crystal	symmetry	case	functional	remark	volume [A^3/atom]	measured
zinc-blende MnN	F-43m	+1% biaxial strain in the (110) plane	PET-OMat-S (machine-learned potential)	-	10.0	-
Ti2TaVSi4	Pmm2	+1% biaxial strain in the (001) plane	SevenNet-0 (machine-learned potential)	doubtful: it relaxed to a cell whose proportions differ from the given one's by over 8%	15.3	-
AlGaIn2O4	P312, No. 149	-	MACE-MPA-0 (machine-learned potential)	-	12.9	-
Ni3TeP3Cl3	R3, No. 146	[0001] axis strained uniaxially by +1.6%	DFT (LDA)	-	19.6	-
Ga2In2N3As	Pmm2, No. 25	(100) plane strained biaxially by +1%	GFN1-xTB (tight binding)	-	17.0	-
Ti3ZrO8	C222, No. 21	[010] axis strained uniaxially by +0.5%	rigid-ion Morse (force field)	-	12.2	-
VTiO4	Cmmm, No. 65	-	DFT-PBEsol	-	10.0	-
cubic BTO	-	(001) plane strained biaxially by -4.5%	MACE-MPA-0 (machine-learned potential)	-	12.4	unstrained BaTiO3 (Pm-3m): volume = 12.87 Å³/atom (diffraction)
villiaumite (sodium fluoride)	-	-	PET-OMat-S (machine-learned potential)	-	12.9	volume = 12.44 Å³/atom (303 K, diffraction)
BiLiMg	P4/nmm, No. 129	-	rev-vdW-DF2	-	23.7	-
TiBi2MgO6	R3, No. 146	(0001) plane strained biaxially by +0.8%	PET-OMat-S (machine-learned potential)	-	13.1	-
4H-silicon carbide	-	(0001) plane strained biaxially by -3%	GFN1-xTB (tight binding)	-	10.8	unstrained SiC (R3m): volume = 10.33 Å³/atom (diffraction)
Ag6InSn	P4/mmm	+1% biaxial strain in the (100) plane	DFT-PBE	-	19.3	-
HfPbO2S	P4/mmm, No. 123	under 5 GPa	rev-vdW-DF2	-	16.7	-
magnesium germanium nitride	P3m1, No. 156	(0001) plane strained biaxially by -0.5%	PET-MAD-S 1.6 (machine-learned potential)	-	11.9	-
Na2PO8Cl	P3, No. 143	[0001] axis strained uniaxially by +3%	DFT-PBEsol	-	25.5	-
HfZrSnS6	P3m1	+0.75% biaxial strain in the (0001) plane	PET-OMat-S+D3(BJ) (machine-learned potential)	-	22.2	-
MgCdTe2	R3m	-	PBEsol+D3	-	33.4	-
Zr2SnBaO6	P4/mmm, No. 123	under 4 GPa	DFT-PBE	-	14.6	-
Ta2CrCN2	Imm2, No. 44	-	MACE-MPA-0 (machine-learned potential)	-	10.1	-
GaScYN3	P3m1, No. 156	-	DFT-r2SCAN	-	11.8	-
LiZn4PBi2	P4/mmm, No. 123	under 3 GPa	DFT-PBE	-	25.8	-
Cd3Zn2O5	R-3m	-	MACE-MPA-0 (machine-learned potential)	-	12.2	-
BiSbSe3	Immm, No. 71	-	DFT-PBEsol	-	26.4	-